Computed values

a learned potential, harmonic, on a structure that the potential relaxed and DFT didn't predicts that Ba1 O3 Sb1 (P2_13, No. 198) has a lowest optical phonon at Γ (negative if imaginary) by a learned potential of -74 cm⁻¹, a highest phonon at Γ without the LO shift by a learned potential of 676 cm⁻¹, a lowest phonon among the waves that double the cell (negative if imaginary) by a learned potential of -49 cm⁻¹, a most imaginary phonon (negative, or 0 if there is none) by a learned potential of -74 cm⁻¹ and a top of the phonon spectrum by a learned potential of 689 cm⁻¹. Measurements on Ba1 O3 Sb1 (breathing-distorted cubic perovskite, Fm-3m) find a highest zone-centre phonon of 672 cm⁻¹ (powder, Raman scattering).